First-principles data

## CdZn5Te6 in Amm2, #38
PBE+D3(BJ) results
average volume per atom: 30.9 A^3/atom

## Zn3Te2S in Cmc2_1, #36
r2SCAN results
average volume per atom: 25.3 A^3/atom

## K3Cl2Br in P-3m1, #164, biaxially strained by -1% in the (0001) plane
CHGNet 0.3.0 (machine-learned potential) results
average volume per atom: 29.7 A^3/atom

## m-hafnium dioxide, +2% uniaxial strain parallel to [010]
PBEsol results
average volume per atom: 11.3 A^3/atom
experiment: unstrained HfO2 (P21/c): volume 11.53 Å³/atom (diffraction)

## YScInN3 in P3m1, #156, biaxially strained by -1.5% in the (0001) plane
PET-OMAD-S (machine-learned potential) results
average volume per atom: 12.4 A^3/atom

## HZO in Pc, #7, under 8 GPa pressure
PBEsol results
average volume per atom: 11.0 A^3/atom

## GaBP2 in R3m, +1% uniaxial strain along [0001]
rSCAN results
average volume per atom: 16.1 A^3/atom

## GaAlAsSb in P3m1
revPBE results
average volume per atom: 27.6 A^3/atom

## rock-salt tin monotelluride in Fm-3m, #225, biaxially strained by -1.5% in the (001) plane
r2SCAN results
average volume per atom: 31.4 A^3/atom
experiment: unstrained SnTe (Fm-3m): volume 31.55 Å³/atom (diffraction)

## CdZnS2 in P3m1, #156, biaxially strained by -3% in the (0001) plane
PBE results
average volume per atom: 22.1 A^3/atom

## zinc indium selenide in I-4, #82, biaxially strained by -2% in the (001) plane
PBEsol results
average volume per atom: 25.9 A^3/atom
experiment: unstrained ZnIn2Se4 (I-4): volume 26.60 Å³/atom (diffraction)

## Ti2TaNbAl12 in Pmmm, +2% uniaxial strain along [100]
SevenNet-l3i5 (machine-learned potential) results
average volume per atom: 16.0 A^3/atom

## HfSiC2 in P3m1, #156
PBEsol results
average volume per atom: 13.0 A^3/atom

## Ti2Fe4SnC in P4/mmm, at 2.5 GPa
LDA results
average volume per atom: 11.0 A^3/atom

## niobium arsenide in I4_1md, #109, biaxially strained by +1% in the (001) plane
PET-OMAD-S (machine-learned potential) results
average volume per atom: 17.4 A^3/atom
experiment: unstrained NbAs (I41md): volume 17.39 Å³/atom (diffraction)

## SnPI in Cm, #8
PET-MAD-S 1.6+D3(BJ) (machine-learned potential) results
average volume per atom: 30.8 A^3/atom

## aluminum orthophosphate in I-4, #82, biaxially strained by -0.75% in the (001) plane
PBEsol results
average volume per atom: 15.5 A^3/atom
experiment: unstrained AlPO4 (I-4): volume 12.94 Å³/atom (diffraction)

## SnSi3C2Ge2 in Pm, #6, biaxially strained by +1.6% in the (010) plane
SevenNet-0 (machine-learned potential) results
average volume per atom: 16.8 A^3/atom

## Li2CdSiS4 in I-4, #82
PBE+D3(BJ) results
average volume per atom: 20.1 A^3/atom

## TlPbCl2Br in Pmma, at 1.5 GPa
PBEsol results
average volume per atom: 32.8 A^3/atom

## Bi2SbSe3 in P3m1
PET-OMAD-S+D3(BJ) (machine-learned potential) results
average volume per atom: 26.7 A^3/atom

## RuIrNiSi6 in P3m1, #156
PBE results
average volume per atom: 14.8 A^3/atom

## Ta3C2Si in P-3m1, #164
LDA results
average volume per atom: 12.7 A^3/atom

## 3C-SiC in F-43m, +3% biaxial strain in the (111) plane
PET-OMAD-S (machine-learned potential) results
average volume per atom: 10.9 A^3/atom
experiment: unstrained SiC (F-43m): volume 10.35 Å³/atom (diffraction)

## half-Heusler LuNiSb
LDA results
average volume per atom: 18.9 A^3/atom
experiment: volume 20.04 Å³/atom (diffraction)

## SnSSe in Pc
r2SCAN results
average volume per atom: 30.8 A^3/atom

## Hf2Se3Te in P3m1, #156, P3m1-ordered, unlike-pair fraction 25%
PBE+D3(BJ) results
average volume per atom: 25.3 A^3/atom

## PZT 50/50 in P4mm, #99
PBEsol results
average volume per atom: 13.5 A^3/atom

## titanium orthosilicate in C2, #5, biaxially strained by +1.5% in the (100) plane
MACE-MPA-0 (machine-learned potential) results
average volume per atom: 19.0 A^3/atom

## SbGa3Al2N6 in P3m1, #156
PBE results
average volume per atom: 12.3 A^3/atom

## Sc2GeSiO7 in Cm, #8, under 4 GPa pressure
PBE results
average volume per atom: 12.0 A^3/atom

## rock-salt ScN in Fm-3m
PBE results
average volume per atom: 11.4 A^3/atom
experiment: volume 10.94 Å³/atom (diffraction)